{"formula": "beta-NbNO", "case": "under biaxial strain of +1% in the (010) plane", "xc": "AM05", "volume [Å³ per atom]": 10.7, "observed": "unstrained NbNO (P21/c): volume = 10.65 Å³/atom (diffraction)"}
{"formula": "ordered BaHf0.75Ti0.25O3", "sg": "Amm2, no. 38", "xc": "DFT-r2SCAN", "energy of formation [eV per atom]": -3.59}
{"formula": "NaLiIn2Se4", "sg": "I-4", "xc": "DFT-PBEsol", "energy of formation [eV per atom]": -0.79}
{"formula": "La2PSb", "sg": "P4/mmm", "xc": "DFT (LDA)", "lowest optical phonon at the zone centre (negative if imaginary) [cm⁻¹]": 68.31}
{"formula": "ScCu4Au", "sg": "F-43m, no. 216", "xc": "SevenNet-0 (machine-learned potential)", "energy of formation [eV per atom]": -0.32}
{"formula": "Sr2HfS4", "sg": "I4/mmm, no. 139", "case": "lattice fixed to that of Ba2HfS4", "xc": "DFT-HSE06", "calculated band gap [eV]": 1.31}
{"formula": "Co3PtN", "sg": "Pm-3m", "xc": "r2SCAN+SOC", "net moment [μB per atom]": 1.10}
{"formula": "Cu2VS4", "sg": "P-42m, no. 111", "case": "under biaxial strain of +2.4% in the (001) plane", "xc": "r2SCAN+D3(BJ)", "remark": "without LO-TO splitting", "top optical phonon [cm⁻¹]": 462}